* Ni2H [P-3m1]: r²SCAN net moment 0.00 μB/atom
* Pt3Ta [Pmmn]: PBE volume 15.9 Å³/atom; vs measured: volume 15.39 Å³/atom (diffraction)